Calculated properties

T-yttrium niobate, under biaxial strain of -2% in the (001) plane
functional: r²SCAN
calculated band gap Eg: 4.38 eV
experimental value: unstrained YNbO4 (C2/c): band gap 4.1 eV (powder, absorption edge and luminescence excitation)

TiRu2Ni (space group P4/mmm)
functional: GGA-PBEsol
lowest ω_opt(Γ) (< 0 if imaginary): 147.9 cm⁻¹

IrB2 (space group Pmmn), at 20 GPa
functional: TPSS
average volume per atom: 8.9 A^3/atom

Hg₈SeTe₇ (space group Pmm2)
functional: LAK
remark: doubtful: it includes the strain energy of another functional's geometry
heat of formation: -0.01 eV/atom

WZnAl₂ (space group I-4m2)
functional: GGA-PBEsol
bulk modulus B0: 159 GPa

C₂N₄O₄Se₃ (space group C2/c)
functional: DD-r2SCANH
calculated band gap Eg: 2.63 eV

LaCu2O4 (space group I41/a)
functional: HSE06
average volume per atom: 12.0 A^3/atom

4H-zinc sulphide
functional: GGA-PBEsol
electron effective mass: 0.17 m_0
experimental value: ZnS (phase not stated): electron mass 0.28 m_e (at Γ)

NbFeIrNi (space group Pmmm), spins 120° spiral
functional: LDA
magnetic moment per atom: 0.00 μ_B/atom

Mn₃Ta₅ (space group P4/mmm)
functional: BLYP
calculated band gap Eg: 0.00 eV

Cu₄Hg₂SiGeS₄Se₄ (space group P1)
functional: BLYP
remark: doubtful: the gap is so narrow that the bands may be crossed or inverted
calculated band gap Eg: 0.12 eV

Sr2Pb4I11Br (space group Pm)
functional: vdW-DF-C09
remark: doubtful: it includes the strain energy of another functional's geometry
heat of formation: -1.51 eV/atom